First-principles data

- V3Fe2SiN (space group No. 227): DFT-r2SCAN cell volume per atom 11 A^3/atom
- CuSn2S4 (space group Fd-3m): r²SCAN+rVV10 cell volume per atom 21 A^3/atom
- Zn2SnGeN4 (space group No. 82): r²SCANh cell volume per atom 12 A^3/atom
- Ga3AsS3 (space group No. 160): r²SCAN+rVV10 cell volume per atom 21 A^3/atom
- NiS (space group No. 198): DFT-r2SCAN cell volume per atom 15 A^3/atom; vs measured: NiS (R3m): volume = 13.96 Å³/atom (diffraction)
- Pr22ThOs7Tl4 (space group Cmc21): DFT-r2SCAN cell volume per atom 29 A^3/atom
- BiTeI (space group No. 166): r²SCAN+rVV10 cell volume per atom 39 A^3/atom
- Ti6SiC4 (space group No. 63): DFT-r2SCAN cell volume per atom 12 A^3/atom
- NiBe2 (space group R3m): DFT-r2SCAN cell volume per atom 9 A^3/atom
- Co2GaGe2 (space group No. 164): DFT-r2SCAN cell volume per atom 13 A^3/atom
- CsAlTe2 (space group No. 140): r²SCAN+rVV10 cell volume per atom 37 A^3/atom
- Mg3Sb2 (space group Fdd2): DFT-r2SCAN cell volume per atom 29 A^3/atom; vs measured: Mg3Sb2 (P-3m1): volume = 26.18 Å³/atom (diffraction)
- YPd (space group No. 63): DFT-r2SCAN cell volume per atom 22 A^3/atom
- CuNb2HSe2S2 (space group Pmma): HSE06+D3 cell volume per atom 16 A^3/atom
- Y5Pt2In4 (space group No. 55): DFT-r2SCAN cell volume per atom 24 A^3/atom
- NbC8 (space group No. 191): DFT-r2SCAN cell volume per atom 9 A^3/atom
- SrZn2O3 (space group No. 71): DFT-r2SCAN cell volume per atom 12 A^3/atom
- Rb2GdYS4 (space group No. 166): DFT-r2SCAN cell volume per atom 28 A^3/atom
- Ti5WO13 (space group C2): DFT-HSE06 cell volume per atom 11 A^3/atom
- Mg2BeC (space group No. 160): DFT-r2SCAN cell volume per atom 13 A^3/atom
- Na3VOS3 (space group No. 160): r²SCAN+rVV10 cell volume per atom 20 A^3/atom; vs measured: Na3VOS3 (Cmc21): volume = 21.18 Å³/atom (diffraction)
- tetragonal PdO (space group P42/mmc): DFT-r2SCAN cell volume per atom 13 A^3/atom; vs measured: volume = 12.23 Å³/atom (diffraction)
- YSc2Zr (space group No. 166): DFT-PBEsol cell volume per atom 25 A^3/atom
- TaNb5InBi (space group Pmm2): DFT-PBEsol cell volume per atom 18 A^3/atom
- ScTaO4 (space group I41md): DFT-r2SCAN cell volume per atom 12 A^3/atom
- K3C4S (space group No. 166): r²SCAN+rVV10 cell volume per atom 24 A^3/atom
- Mg8TiSn7N16 (space group No. 26): DFT-r2SCAN cell volume per atom 14 A^3/atom
- SrThRu8P24 (space group No. 200): DFT-r2SCAN cell volume per atom 16 A^3/atom
- ScZrAl6 (space group No. 225): DFT-r2SCAN cell volume per atom 17 A^3/atom
- alpha-TiNI (space group No. 59): rev-vdW-DF2 cell volume per atom 21 A^3/atom; vs measured: volume = 20.68 Å³/atom (diffraction)
- Mg2CoGaGe2 (space group No. 115): DFT-r2SCAN cell volume per atom 16 A^3/atom
- HgCd3Ga4As4S4 (space group No. 6): r²SCAN+rVV10 cell volume per atom 24 A^3/atom